Calculations on AuS3Br (P1) with r2SCAN+rVV10 yield a calculated spin-orbit-corrected direct band-gap energy of 2.12 eV.
Calculations on Cs2K3TlI6 (C2/m) with r2SCAN+rVV10 yield a calculated spin-orbit-corrected direct band-gap energy of 3.46 eV.
Calculations on SrTe (P63/mmc) with r2SCAN+rVV10 yield a calculated spin-orbit-corrected direct band-gap energy of 2.19 eV. Experiment gives SrTe (Fm-3m) a smallest direct gap of 3.6 eV (optical spectroscopy).
With r2SCAN, we obtain for RbTl2In3F12 (R-3m) a calculated spin-orbit-corrected direct band-gap energy of 4.54 eV.
Calculations on Tl3Se2F (C2/c) with r2SCAN+rVV10 yield a calculated spin-orbit-corrected direct band-gap energy of 0.74 eV.
Calculations on LiBi2Cl7 (P-1) with r2SCAN+rVV10 yield a calculated spin-orbit-corrected direct band-gap energy of 2.92 eV.
Calculations on antifluorite Na2Po with r2SCAN+rVV10 yield a calculated spin-orbit-corrected direct band-gap energy of 1.13 eV.
With r2SCAN+rVV10, we obtain for Ga2SnSe4 (Cccm) a calculated spin-orbit-corrected direct band-gap energy of 1.67 eV.
Calculations on RbLaCdTe3 (Cmcm) with r2SCAN+rVV10 yield a calculated spin-orbit-corrected direct band-gap energy of 1.85 eV.
With r2SCAN+rVV10, we obtain for Ag2ZrTe3 (C2/m) a calculated spin-orbit-corrected direct band-gap energy of 0.65 eV.
With r2SCAN+rVV10, we obtain for Rb2TlAgCl6 (P21/c) a calculated spin-orbit-corrected direct band-gap energy of 0.51 eV.
With r2SCAN+rVV10, we obtain for Rb2HgZn2Br6 (P-1) a calculated spin-orbit-corrected direct band-gap energy of 3.88 eV.
Calculations on PbGeI4 (C2/m) with r2SCAN+rVV10 yield a calculated spin-orbit-corrected direct band-gap energy of 1.89 eV.
Calculations on Cs2Po (Fm-3m) with r2SCAN+rVV10 yield a calculated spin-orbit-corrected direct band-gap energy of 1.67 eV.
With r2SCAN+rVV10, we obtain for Rb2KTlCl4 (P2/m) a calculated spin-orbit-corrected direct band-gap energy of 4.22 eV.
With r2SCAN, we obtain for HfZrPd2Sn2 (Pm) a calculated spin-orbit-corrected direct band-gap energy of 0.50 eV.
Calculations on C14H8N2O6U (P-1) with r2SCAN+rVV10 yield a calculated spin-orbit-corrected direct band-gap energy of 1.28 eV.
With r2SCAN, we obtain for Cs4PtTe (P4/mmm) a calculated spin-orbit-corrected direct band-gap energy of 1.18 eV.
With r2SCAN+rVV10, we obtain for NaSbBr4 (C2) a calculated spin-orbit-corrected direct band-gap energy of 2.42 eV.
Calculations on K3PoF (Pm-3m) with r2SCAN+rVV10 yield a calculated spin-orbit-corrected direct band-gap energy of 1.89 eV.
Calculations on SrSnF6 (P312) with r2SCAN yield a calculated spin-orbit-corrected direct band-gap energy of 6.60 eV.
With r2SCAN+rVV10, we obtain for Na3Li3HgBr8 (R-3m) a calculated spin-orbit-corrected direct band-gap energy of 2.25 eV.
With r2SCAN, we obtain for OsCd2H6 (Fm-3m) a calculated spin-orbit-corrected direct band-gap energy of 3.24 eV.
With r2SCAN+rVV10, we obtain for K2RuONI5 (Pnma) a calculated spin-orbit-corrected direct band-gap energy of 1.45 eV.
With r2SCAN+rVV10, we obtain for PbGa2Cl2F6 (P-3m1) a calculated spin-orbit-corrected direct band-gap energy of 4.82 eV.
With r2SCAN+rVV10, we obtain for CaHgBr2 (R-3m) a calculated spin-orbit-corrected direct band-gap energy of 3.59 eV.
Calculations on HfSnF6 (C2/m) with r2SCAN yield a calculated spin-orbit-corrected direct band-gap energy of 4.82 eV.
Calculations on AgI2Br (P21/c) with r2SCAN+rVV10 yield a calculated spin-orbit-corrected direct band-gap energy of 1.04 eV.
With r2SCAN+rVV10, we obtain for CdTe (I4/m) a calculated spin-orbit-corrected direct band-gap energy of 1.12 eV. Experiment gives CdTe (sphalerite, F-43m) a band gap of 1.5 eV (at Γ).
Calculations on Ba2CdTeO6 (R-3) with r2SCAN yield a calculated spin-orbit-corrected direct band-gap energy of 1.93 eV. In experiments on Ba2CdTeO6 (I4/m), the band gap is 3.3 eV (powder, diffuse reflectance).
With r2SCAN+rVV10, we obtain for Rb3ICl2 (P-3m1) a calculated spin-orbit-corrected direct band-gap energy of 3.89 eV.
Calculations on Tl2CuPSe4 (I-4) with r2SCAN+rVV10 yield a calculated spin-orbit-corrected direct band-gap energy of 1.04 eV.